Calculated properties

| compound | space group | case | functional | calculated E$_g$^dir [eV] | lab value |
|---|---|---|---|---|---|
| Mg$_2$BVO$_6$ | R3 | uniaxially strained by -4.5% along [11$\bar{2}$0] | HSE06 | 4.545 | - |
| NbTl$_3$Se$_4$ | I$\bar{4}$3m | biaxially strained by +2% in the (110) plane | HSE06@PBE | 2.695 | - |
| HgCd$_2$S$_2$Se | Imm2 | - | HSE06@PBE | 1.133 | - |
| Bi$_2$TeSe | P3m1 | - | r2SCAN | 0.296 | - |
| ZnMg$_3$O$_4$ | Cmmm | - | HSEsol | 5.207 | - |
| Ba3Y2S6 | I4/mmm | - | HSE06 | 2.498 | - |
| LuAlO$_3$ (lutetium orthoaluminate) | R$\bar{3}$c | lattice parameters set to ScAlO$_3$ values | PBEsol | 5.507 | - |
| cubic barium zirconium oxide | Pm$\bar{3}$m | - | GW (G₀W₀@PBE) | 4.758 | smallest direct gap = 5.3 eV (cubic perovskite, Γ-Γ) |
| YGa2N3 | C2/c | on the lattice of YSc2N3 | HSEsol | 1.775 | - |
| Al$_3$Sb$_2$As | I$\bar{4}$m2 | - | LDA | 0.931 | - |
| Zn$_2$MgO$_3$ | Imm2 | (001) in-plane biaxial strain of +3%, no out-of-plane cell relaxation | HSE06@PBE | 2.958 | Zn2MgO3 (alloy, P63mc): band gap = 3.99 eV (film, optical transmission) |
| HgZn5STe5 | P3m1 | - | HSEsol | 0.588 | - |
| InScN$_2$ | P4/mmm | - | HSE06 | 2.076 | - |
| LiNaClI | R3m | 1 GPa | HSE06@PBE | 4.206 | - |
| PbSiC$_2$ | P$\bar{4}$m2 | - | r2SCAN0 | 2.626 | - |
| GaSe (gallium monoselenide) | - | 2D sheet | LDA | 1.781 | - |